crystal; symmetry; system; method; remark; result; expt.
CsMgCuSe₂; Cmme; -; DFT (r2SCAN); -; cell volume per atom 29.0 Å³/atom; -
K₂Li₄BiAs; Pmm2; -; DFT (LDA); doubtful: it includes the strain energy of another functional's geometry; energy of mixing ΔE_mix (reference states: KLi₂Bi and KLi₂As, both in space group Pmmn) 11.54 meV atom⁻¹; -
SnBi₄S₇; P-3m1; uniaxial strain ∥ [11-20]: -2.4%; hybrid DFT (HSE06); -; calculated band gap 1.08 eV; -
AuPS2; Pm; -; r2SCAN+D3(BJ); -; cell volume per atom 21.9 Å³/atom; -
Cu2GeSSe2; Cmc21; -; rev-vdW-DF2; doubtful: it includes the strain energy of another functional's geometry; enthalpy of formation -0.24 eV/atom; -
Mg3S2Se; Immm; -; DFT (r2SCAN); -; bulk modulus 76 GPa; -
ScNbS₄; P2/c; -; PBEsol+DMFT; -; "largest persistent d-electron local moment in the paramagnet 0.000 Bohr magnetons; maximum instantaneous local moment of a d shell 1.619 Bohr magnetons"; -
HfSiC₂; Pmn2₁; -; DFT (PBEsol); -; density of states within about 0.2 eV of the Fermi energy 0.170 states/eV per atom; -
cubic perovskite SrSiO₃; -; uniaxial strain ∥ [110]: -2.4%; PET-MAD-S 1.6 (machine-learned potential); -; cell volume per atom 9.7 Å³/atom; unstrained SrSiO3 (C2/c): volume 14.87 Å³/atom (293 K, diffraction)
Al₆As₅Sb; C222; P = 2 GPa; hybrid DFT (HSE06); -; calculated band gap 1.82 eV; -
Pb2Zn2Se3Te; C2; -; DFT (PBEsol); -; "mass density 6.212 g/cm3; nearest-neighbor distance averaged over all atoms 2.577 Å; cell parameter a 12.70 Å; b-axis length 6.342 Å; unit cell dimension c 6.693 Å; ∠(a, c) of the conventional cell 115.5 degrees"; -
LuTaSe₄; C2/c; -; PET-OMat-S (machine-learned potential); -; cell volume per atom 24.5 Å³/atom; -